Calculated properties

DFT-PBEsol predicts that trigonal BaMoV2O8 (space group No. 164) has a cell volume per atom of 15.6 Å^3/atom.
DFT-r2SCAN gives monoclinic Ba2MnP2O8 (space group No. 12) a cell volume per atom of 16.5 Å^3/atom. In experiments on Ba2MnP2O8 (P21/c), the volume is 14.89 Å³/atom (diffraction).
DFT-PBEsol predicts that orthorhombic Pb3O4 (space group No. 55) (+0.5% [100] uniaxial strain) has a cell volume per atom of 16.7 Å^3/atom. When unstrained Pb3O4 (P42/mbc) is measured, the volume is 18.20 Å³/atom (293 K, diffraction).
PET-MAD-S 1.6 (machine-learned potential) predicts that orthorhombic Au2CdGeS4 (space group No. 31) has a cell volume per atom of 23.0 Å^3/atom.
DFT-PBEsol gives tetragonal Ti4Pt5Al (space group No. 123) a cell volume per atom of 14.8 Å^3/atom.
DFT-PBEsol predicts that monoclinic Au6Sn5 (space group No. 15) (+0.75% equibiaxial strain in (001)) has a cell volume per atom of 22.1 Å^3/atom.
r2SCAN+D3(BJ) predicts that monoclinic C6N6O3 (space group No. 4) has a cell volume per atom of 12.9 Å^3/atom.
DFT-PBEsol predicts that Ga2SbAs (space group P1) (Cm order with 58% unlike pairs) has a cell volume per atom of 25.5 Å^3/atom.
PET-OMAD-S (machine-learned potential) gives BaPb6 (space group Cmcm) a cell volume per atom of 35.9 Å^3/atom.
DFT (LDA) predicts that tetragonal Au3Cd (space group No. 139) (+1% [110] uniaxial strain) has a cell volume per atom of 17.2 Å^3/atom. When unstrained Au3Cd (P4/mmm) is measured, the volume is 17.46 Å³/atom (diffraction).
DFT-PBEsol gives tetragonal ZrVGe (space group No. 139) a cell volume per atom of 16.5 Å^3/atom.
DFT-PBEsol gives orthorhombic Ta2TiMoSi4 (space group No. 25) (+1% [010] uniaxial strain) a cell volume per atom of 15.1 Å^3/atom.
MEAM (force field) predicts that Ti3Co5 (space group Cmmm) (+0.5% uniaxial strain along [001]) has a cell volume per atom of 12.2 Å^3/atom.
DFT-PBEsol predicts that Cs4ZnCdSb2H2 (space group Pm) has a cell volume per atom of 35.9 Å^3/atom.
DFT-PBEsol gives trigonal Ir7RhNi2 (space group No. 156) (-3% [0001] uniaxial strain) a cell volume per atom of 13.3 Å^3/atom.
PET-OMat-S (machine-learned potential) predicts that rhombohedral CrTlF6 (space group No. 148) has a cell volume per atom of 18.5 Å^3/atom.
DFT-PBEsol gives orthorhombic Ni3Pd3AgBi (space group No. 38) (antiferromagnetic order between adjacent (001) planes) a cell volume per atom of 14.4 Å^3/atom.
DFT-r2SCAN gives tetragonal CuNi5Sb2 (space group No. 139) a cell volume per atom of 12.8 Å^3/atom.
DFT-PBEsol predicts that double perovskite Sc2MnNiO6 has a cell volume per atom of 9.6 Å^3/atom.
rev-vdW-DF2 predicts that hexagonal WMoS2Se2 (space group No. 187) has a cell volume per atom of 19.2 Å^3/atom.
DFT-PBEsol gives rhombohedral Co4Ga3Al (space group No. 166) a cell volume per atom of 11.4 Å^3/atom.
PET-OMAD-S+D3(BJ) (machine-learned potential) predicts that In5GaSb6 (space group P3m1) (at 8 GPa) has a cell volume per atom of 28.5 Å^3/atom.
MACE-MPA-0 (machine-learned potential) predicts that tetragonal Ag2CuPS4 (space group No. 121) has a cell volume per atom of 20.5 Å^3/atom.
EAM (force field) gives CuPdAu7 (space group P-31m) a cell volume per atom of 16.2 Å^3/atom.
DFT-PBEsol predicts that orthorhombic Au5SnAs2 (space group No. 71) has a cell volume per atom of 19.4 Å^3/atom.
DFT-r2SCAN predicts that cubic TiAgNiGa (space group No. 216) has a cell volume per atom of 14.4 Å^3/atom.
DFT (LDA) gives Fe3CoPdNi (space group P3m1) a cell volume per atom of 11.3 Å^3/atom.
CHGNet 0.3.0+D3(BJ) (machine-learned potential) gives orthorhombic CuAlS2 (space group No. 31) a cell volume per atom of 18.0 Å^3/atom. As measured, CuAlS2 (I-42d) has a volume of 18.57 Å³/atom (diffraction).
MACE-MPA-0 (machine-learned potential) predicts that trigonal BaSrO2 (space group No. 164) has a cell volume per atom of 19.6 Å^3/atom.
DFT-r2SCAN predicts that KScSe2 (space group P3m1) has a cell volume per atom of 28.7 Å^3/atom.
DFT-PBEsol gives SrZn7O8 (space group P3m1) a cell volume per atom of 12.7 Å^3/atom.
GFN1-xTB (tight binding) predicts that hexagonal NbMo3S4Se4 (space group No. 187) (remark: doubtful: it relaxed to a cell whose proportions differ from the given one's by over 8%) has a cell volume per atom of 18.4 Å^3/atom.